Simulation summary

- Rb2LiCr3F12 (R-3m): PBE+U net magnetization 0.50 μ_B/atom
- Sb3As (R-3m), (0001)-plane biaxial strain: +1.5%: PET-OMAD-S (machine-learned potential) (remark: without LO-TO splitting) top zone-centre optical mode 157 cm-1
- ScV2N2Br (P-6m2): DFT (LDA) density of states N(E) averaged over approximately E_F ± 0.2 eV 0.756 states/eV per atom
- Ag3Au2InSn2 (Pm), -2.4% uniaxial strain along [001], other dimensions held: DFT-r2SCAN density of states N(E) averaged over approximately E_F ± 0.2 eV 0.307 states/eV per atom, E(ε) − E(0) 3.273 meV atom⁻¹, uniaxial stress (tension positive) -2.125 GPa
- IrCoAl2 (P4/mmm): DFT-r2SCAN net magnetization 0.09 μ_B/atom
- HfVS4 (P-3m1), (0001)-plane biaxial strain: +2%: PW91 net magnetization 0.18 μ_B/atom
- Ba3HfTi2O9 (P4/mmm): DFT-PBEsol (remark: doubtful) hole effective mass (harmonic mean over directions) 1.100 m0
- Zn3SiO5 (P4/nmm), -1% biaxial strain in the (001) plane: rigid-ion Morse (force field) atomic volume 10.3 A^3/atom
- fcc Co, moments aligned ferromagnetically: DFT-PBE density of states N(E) averaged over approximately E_F ± 0.4 eV 1.124 states/eV per atom, spin polarisation near the Fermi level -62.49 %, largest local spin magnetic moment μ_spin 1.680 Bohr magnetons; vs experiment: Co (cubic close-packed (fcc), nanocrystalline, Fm-3m): ordered moment 1.8 μB (film, 21.6 nm, for Co, 300 K, SQUID magnetometry)
- Ag2S (Cmcm): MACE-MPA-0 (machine-learned potential) (remark: doubtful: it relaxed to a cell whose proportions differ from the given one's by over 8%) atomic volume 23.0 A^3/atom; vs experiment: Ag2S (P21/c): volume 18.90 Å³/atom (diffraction)
- TiRhAl2 (I4/mmm): DFT-PBE ρ_calc 5.727 g/cm³, ⟨d_NN⟩ 2.684 Å, a 4.480 Å, length of lattice vector c 5.916 Å, mean Rh-site bond distance (CN = 14) 2.861 Å
- SrSn3O4 (Cm): HSE06@PBE calculated lowest direct bandgap 1.466 eV
- Ru3Cu4Al3 (Pm): DFT-r2SCAN calculated energy gap 0.00 eV
- TiRu3O8 (P2/m): vdW-DF2 density of states N(E) averaged over approximately E_F ± 0.4 eV 0.570 states/eV per atom
- BaPbRu2O6 (I-42m): MACE-MPA-0 (machine-learned potential) minimum optical phonon frequency ω_min at the Γ point (imaginary modes negative) -58.45 cm-1
- Lu6Fe7Cu16 (Fm-3m): DFT-PBE ΔH_f -0.07 eV/atom
- CdI2-type SnSe2: revPBE+D3(BJ) atomic volume 24.8 A^3/atom; vs experiment: volume 25.64 Å³/atom (diffraction)
- ordered Si0.25Ge0.75 (P-6m2), under uniaxial strain of -1% in the [1-100] direction: MACE-MPA-0 (machine-learned potential) E(ε) − E(0) 0.843 meV atom⁻¹, uniaxial stress (tension positive) -1.189 GPa
- TiSi (Cmmm), (001)-plane biaxial strain: +3%: DFT-PBEsol density of states N(E) averaged over approximately E_F ± 0.2 eV 0.597 states/eV per atom, E(ε) − E(0) 16.40 meV atom⁻¹, half-trace of the in-plane stress tensor (compression negative) 5.578 GPa
- TiIrSi2 (P21/m), under uniaxial strain of +0.75% in the [001] direction: DFT-PBEsol density of states N(E) averaged over approximately E_F ± 0.2 eV 0.552 states/eV per atom, E(ε) − E(0) 0.382 meV atom⁻¹, uniaxial stress (tension positive) 1.045 GPa
- Cu (Fm-3m): SevenNet-l3i5 (machine-learned potential) shear modulus (VRH average) 40.23 GPa, E_VRH 111.1 GPa, C11 182.4 GPa, C12 141.7 GPa, C44 63.23 GPa, isotropic Poisson ratio (VRH) 0.381; vs experiment: shear modulus 46.4 GPa (fcc), Young's modulus 117 GPa (hard temper), C11 168.4 GPa (fcc), C12 121.4 GPa (fcc), C44 75.3 GPa, Poisson's ratio 0.34 (polycrystal, 295 K)
- InGaAlAs3 (Imm2), (100)-plane biaxial strain: -1.5%: DFT-PBE atomic volume 25.0 A^3/atom
- Na2MnCl4 (Pbam), +3% uniaxial strain along [001]: DFT-PBE (remark: doubtful) average electron effective mass 3.05 m0
- Al2O3 (R3m), +2.4% uniaxial strain along [0001], other dimensions held: PET-MAD-S 1.6+D3(BJ) (machine-learned potential) minimum optical phonon frequency ω_min at the Γ point (imaginary modes negative) 222.8 cm-1